Computed values

1. NbWO4 (Cmmm), +0.75% uniaxial strain parallel to [100]: PET-OMAD-S (machine-learned potential) mean atomic volume 11.4 Å^3/atom
2. ordered Hf0.5Zr0.5O2 (I41/a): r2SCAN enthalpy of formation -3.83 eV per atom
3. RuOS (Pmn21), biaxial ε∥ = +0.8%, (001) plane: SevenNet-l3i5 (machine-learned potential) mean atomic volume 13.2 Å^3/atom
4. Hg2ZnCd3SSe5 (P3m1): PBE D_calc 5.989 g/cm3, mean NN distance 2.622 angstrom, unit-cell parameter a 4.304 angstrom, c-axis lattice parameter 21.27 angstrom, avg. NN distance at the Hg site (4 neighbors) 2.684 angstrom
5. rutile-type zirconium dioxide: TPSS (remark: doubtful: it includes the strain energy of another functional's geometry) enthalpy of formation -3.45 eV per atom [expt.: ZrO2 (phase not stated): formation enthalpy = -1097 kJ/mol (298 K)]
6. 3R-MoSSe: HSE06@PBE computed energy band gap 1.14 eV [expt.: MoSSe (P3m1): band gap = 1.96 eV (film, 1 layer, 13 K, scanning tunnelling spectroscopy)]
7. Cd2InAl3O8 (Cm), +4.5% biaxial strain in the (001) plane: HSE06@PBE computed energy band gap 2.45 eV
8. ScB5N6 (P-62m), using the AlB5N6 cell parameters: r²SCAN+D3(BJ) computed energy band gap 2.40 eV
9. sodium yttrium fluoride (R-3m), using the NaInF4 cell parameters: PET-MAD-S 1.6 (machine-learned potential) bulk modulus B 74 GPa
10. NaLaHfSnO6 (I-4): r2SCAN (remark: doubtful) hole eff. mass (directional harmonic avg.) 1.758 mₑ
11. Ga3PAsSb (Imm2): WC computed minimum direct band gap 0.358 eV
12. CdHg3Se4 (P-43m), -0.5% biaxial strain in the (001) plane: Stillinger-Weber (force field) energy relative to the unstrained structure 0.310 meV/atom, mean in-plane stress σ∥ (positive = tensile) -0.355 GPa
13. HgCuAl2O4 (P-6m2): SevenNet-l3i5 (machine-learned potential) enthalpy of formation -1.97 eV per atom
14. NbW2Al6 (C222): PBEsol mean density of states in a window of roughly ±0.2 eV centred on EF 0.771 states/eV per atom
15. VMoS2Se2 (P3m1): PBE+D3(BJ) computed energy band gap 0.00 eV
16. 3C-silicon carbide (F-43m): PBE Hill-averaged shear modulus GH 186.9 GPa, Young's modulus (Voigt–Reuss–Hill average) 433.6 GPa, energy difference ΔE with respect to the P3m1 phase -0.39 meV/atom, ν (Hill average) 0.160, empirically estimated Vickers hardness 28.23 GPa [expt.: shear modulus = 168 GPa (β, single crystal, unrelaxed, resolved on {111}<110> slip system, from measured elastic constants), Young's modulus = 414 GPa (polycrystal, chemically vapor deposited, fully dense), Poisson's ratio = 0.19 (β), microindentation hardness = 25.5 GPa (β)]